Simulation summary

| crystal | space group | method | result | experiment |
|---|---|---|---|---|
| CsKSSe | P3m1 | r²SCAN | lattice constant a 5.270 Å; lattice parameter c 6.348 Å; theoretical density 3.078 g cm⁻³; average nearest-neighbor distance ⟨d_NN⟩ 2.848 Å; mean nearest-neighbor distance d_NN(S) 2.277 Å | - |
| Cl2N2O4PdRb2 | Cmce | r²SCAN | lattice constant a 15.18 Å; lattice constant b 7.639 Å; lattice parameter c 7.778 Å | a = 15.123, b = 7.75, c = 7.776 Å (diffraction, on the paper's own axes) |
| Cd2SSe | P3m1 | r²SCAN | lattice constant a 4.254 Å; lattice parameter c 13.87 Å | - |
| Ga3PdPt4Sr2 | P-4m2 | r²SCAN | lattice constant a 4.219 Å; lattice parameter c 10.96 Å | - |